Computed values

Ca2Pd2Al in #71 by r²SCAN => width of the photon-energy range with hyperbolic dispersion 0.00 eV, absorptive part ε_2 of the interband dielectric function averaged from 800 to 2500 nm 34
Mg3Fe2O7 in #36 by r²SCAN+U => ⟨q_Bader⟩(Mg) 1.76 e, ⟨q_Bader⟩(Fe) 1.95 e, ⟨q_Bader⟩(O) -1.31 e
Ti5InBi2 in #140 by r²SCAN => lightness in the CIE L*a*b* color space 72, CIELAB a* 3, colour coordinate b* 0.00, C*_ab 3
HfS3 (hafnium trisulphide) in #63 by HSE06 => theoretical band-gap energy 1.8 eV; vs observed: HfS3 (monoclinic P2_1/m, P21/m): band gap = 2.45 eV (single crystal, UV-VIS absorption)
YMn6Si6 in #191 by r²SCAN => shear modulus 120 GPa, Young's modulus E 287 GPa, ν 0.19, D_calc 5.59 g/cm^3, inverse volume compressibility 156 GPa, elastic anisotropy (universal index) 0.11
NiPd14Sb in Amm2 by r²SCAN => atomic volume 15 A^3/atom
GdScO3 (gadolinium scandium oxide) in #74 by r²SCAN => absolute value of the nuclear quadrupole coupling constant of scandium 12.6 MHz, highest nuclear quadrupole resonance frequency of scandium 2.41 MHz
Ta2Co in #140 by r²SCAN => absolute value of the nuclear quadrupole coupling constant of cobalt 8.55 MHz, highest nuclear quadrupole resonance frequency of cobalt 1.83 MHz
NiAs2O6 in #162 by r²SCAN+U => theoretical band-gap energy 3.4 eV
AgTaWO6 in #146 by r²SCAN => Pugh's ductility index (B/G) 5.25, v_l 4.64 km s⁻¹, v_t 1.81 km s⁻¹, mean sound velocity v_m 2.05 km s⁻¹, Debye temperature 260 K, minimum lattice thermal conductivity 0.84 W m-1 K-1
HfRuRhGa in #216 by r²SCAN => interband ε_2 at 3 eV 13, interband ε_2 at 5 eV 19
Tm4(Te4O10)(SO4)4 in #2 by r²SCAN => shear modulus 26.3 GPa, Young's modulus E 60.4 GPa, ν 0.15, D_calc 5.16 g/cm^3, inverse volume compressibility 25.1 GPa, elastic anisotropy (universal index) 1.7
TiTa2 in #136 by r²SCAN => average Bader volume of Ti 11.8 Å3, average Bader volume of Ta 20.7 Å3
Fr2CuAmCl6 in #225 by r²SCAN+rVV10 => magnetic moment 0.6 Bohr magnetons per atom
CaCoN in P4/mmm by r²SCAN => Co 3d orbital occupancy per atom 7.7, normalized first moment of the occupied Co 3d projected density of states about the VBM -2.11 eV, N 2p orbital occupancy per atom 4.5, normalized first moment of the occupied N 2p projected density of states about the VBM -4.09 eV
C15H12ClN3O4 in Cc by r²SCAN+rVV10 => V_zz at the Cl nucleus 34.8 ×10²¹ V/m², asymmetry parameter of the electric field gradient at Cl 0.19, absolute value of the nuclear quadrupole coupling constant of chlorine 68.8 MHz, highest nuclear quadrupole resonance frequency of chlorine 34.6 MHz
Sr2Cu4ZnSi3 in #115 by r²SCAN => maximum ρλ over the transport axes 17.6 ×10⁻¹⁶ Ω m²
AgCuSe in C2/m by HSE06 => theoretical band-gap energy 0.0 eV
NaCr2RhO8 in #12 by HSE06 => theoretical band-gap energy 2.1 eV
K2PbPuTe4 in P2/m by r²SCAN+rVV10 => atomic volume 37 A^3/atom
Zr5TaRu6 in #71 by r²SCAN => ħω_p 4.54 eV, r.m.s. Fermi speed 5.79 ×10⁵ m/s, ρ·λ 15.6 ×10⁻¹⁶ Ω m², minimum unscreened plasma frequency 4.44 eV, largest principal plasma frequency 4.69 eV, ρλ product along the best axis 15.1 ×10⁻¹⁶ Ω m²
Ba2SrCaO4 in #10 by r²SCAN => ⟨q_Bader⟩(Ba) 1.46 e, ⟨q_Bader⟩(Sr) 1.54 e, ⟨q_Bader⟩(Ca) 1.56 e, ⟨q_Bader⟩(O) -1.51 e
V2AlSb3 in #115 by r²SCAN => lightness in the CIE L*a*b* color space 77, CIELAB a* 1, colour coordinate b* 0.00, C*_ab 1
FrK2As in #225 by r²SCAN+rVV10 => atomic volume 36 A^3/atom
Sn3S4 in #166 by r²SCAN+rVV10 => formation energy from the elements -0.4 eV atom⁻¹
Ca3CuAl3 in #12 by r²SCAN => ħω_p 3.64 eV, r.m.s. Fermi speed 4.34 ×10⁵ m/s, ρ·λ 18.3 ×10⁻¹⁶ Ω m², minimum unscreened plasma frequency 2.40 eV, largest principal plasma frequency 5.04 eV, ρλ product along the best axis 10.5 ×10⁻¹⁶ Ω m²
C26H28O4 in #2 by r²SCAN+rVV10 shifted to the HSE06 gap => index of refraction at 589 nm for light polarized 40° from the c-axis 1.57, 589 nm refractive index along an indicatrix axis inclined at 16° to a 1.80, index of refraction at 589 nm for light polarized 54° from the c-axis 2.40
FeSbF4 in #12 by r²SCAN+U => conduction-band effective mass 0.27 m0
Ba2HOBr in #67 by r²SCAN+rVV10 => Ba 5p orbital occupancy per atom 6.0, normalized first moment of the occupied Ba 5p projected density of states about the VBM -10.92 eV, O 2p orbital occupancy per atom 5.4, normalized first moment of the occupied O 2p projected density of states about the VBM -0.68 eV, H 1s orbital occupancy per atom 1.7, normalized first moment of the occupied H 1s projected density of states about the VBM -0.57 eV
BiGaAlSe4 in #126 by r²SCAN with spin–orbit coupling => SOC-corrected r2SCAN band gap 1.71 eV
RaCoTeO6 in #5 by HSE06 => theoretical band-gap energy 3.1 eV
Cu2V7S12 in #2 by r²SCAN => density of states at the Fermi level 0.20 per eV per atom